DFT results

Formula; Space group; Case; experiment; Method; Result
rhombohedral ordered MgSe₀.₅Te₀.₅; R3̄m; uniaxial strain ε = +0.5% along [11̄00]; -; HSE06; "computed min. direct gap 2.067 eV; strain energy 0.161 meV/atom; uniaxial stress σ (positive in tension) 0.464 GPa"
tetragonal zinc sulfide (ZnS); P4₂/mnm; -; ZnS (F-43m): band gap 3.7 eV (295 K, optical transmission); HSE06; computed min. direct gap 3.524 eV
La2Zr2O5Te2; I4/mmm; at 9 GPa; -; HSE06; computed min. direct gap 1.405 eV
hexagonal GaBr₂I; P6₃/mmc; -1.5% (112̄0) biaxial strain, out-of-plane dimension fixed; -; mTASK; computed min. direct gap 1.947 eV
tetragonal zirconia (ZrO₂); P4₂/nmc; under +4.5% shear between [100] and [001]; ZrO2 (tetragonal, P42/nmc): smallest direct gap 5.87 eV (film, nanostructure, 5 nm layers in Al2O3 nanolaminate, Al2O3 absorption subtracted, optical transmission and reflection); HSE06; computed min. direct gap 5.827 eV
tetragonal MgAlGaSnAs₄; I4̄; under 2 GPa; -; HISS; computed min. direct gap 2.174 eV
monoclinic Cs₂AcLaS₃O; Pm; -; -; PBEsol; computed min. direct gap 2.414 eV
triclinic AgInP₂Se₅S; P1; -; -; GW (G0W0 from PBEsol); computed min. direct gap 1.851 eV
chalcopyrite CuBSe₂; -; uniaxial strain ε = -3% along [110]; -; RS-DDH; computed min. direct gap 2.381 eV
hexagonal phosphorus trichloride (PCl₃); P6₃; under 0.5 GPa; -; N12-SX; computed min. direct gap 5.293 eV
tetragonal NaCu₂AsTe₄; I4̄2m; -; -; HSE03; "computed min. direct gap 0.931 eV; hole effective mass (harmonic mean over directions) 0.547 m_e"
orthorhombic SnGeSi₄; Imm2; -; -; HSE06; computed min. direct gap 0.892 eV